* Ba4P2FCl (C2/m): PET-MAD-S 1.6 (machine-learned potential) (remark: without LO-TO splitting) highest zone-center phonon frequency 242 cm-1
* HgZnS2 (P3m1), under biaxial strain of +1.6% in the (0001) plane, other dimensions fixed: PET-OMAD-S+D3(BJ) (machine-learned potential) energy relative to the unstrained cell 4.894 meV/atom, mean in-plane stress, positive in tension 2.218 GPa
* Ge5C7 (Cm), (010) in-plane biaxial strain of -2.25%: PET-OMAD-S (machine-learned potential) energy relative to the unstrained cell 8.429 meV/atom, mean in-plane stress, positive in tension -5.158 GPa
* TaNbO5 (Pm): r2SCAN calculated band gap 2.23 eV
* Hg4SSeTe2 (P4/mmm): PBE density 9.230 g/cm³, mean distance to the nearest neighbour 2.905 Å, lattice constant a 4.211 Å, lattice constant c 11.86 Å, mean distance from the Hg site to its 6 nearest neighbours 2.973 Å
* ThO2 (Fm-3m), +2% biaxial strain in the (001) plane, other dimensions held: r2SCAN lowest optical phonon at the zone centre (negative if imaginary) 235.1 cm⁻¹, mean electronic relative permittivity 4.493, long-wavelength refractive index (mean over directions) 2.120, birefringence (extraordinary less ordinary index) -0.021; vs measured: unstrained ThO2 (Fm-3m): electronic permittivity = 4.3 (square of refractive index above lattice frequencies), refractive index = 2.105 (at 589.3 nm, quoted from Ellis and Lindstrom)
* SnSi5Ge6 (Pm), +5.4% shear strain between [010] and [100]: GFN1-xTB (tight binding) (remark: doubtful: the gap is so narrow that the bands may be crossed or inverted) calculated smallest direct gap 0.378 eV
* GeSiC2 (P3m1), P3m1 ordering, 25% unlike pairs: GFN1-xTB (tight binding) volume 11.8 Å³/atom
* Pt2S2SeTe (P3m1): rVV10 density 8.368 g/cm³, mean distance to the nearest neighbour 2.575 Å, lattice constant a 3.658 Å, lattice constant c 22.63 Å, mean distance from the Pt site to its 6 nearest neighbours 2.595 Å
* MgAg (Cmcm): PW91 density of states within about 0.2 eV of the Fermi level 0.304 states/eV per atom, mean Fermi velocity 11.54 10⁵ m/s
* B20 nickel monosilicide (P213), ε_[001] = -1%, uniaxial: r2SCAN density of states within about 0.2 eV of the Fermi level 0.308 states/eV per atom
* Pb4Te3Se (Pm-3m), ε_[110] = +2%, uniaxial: PBE volume 34.4 Å³/atom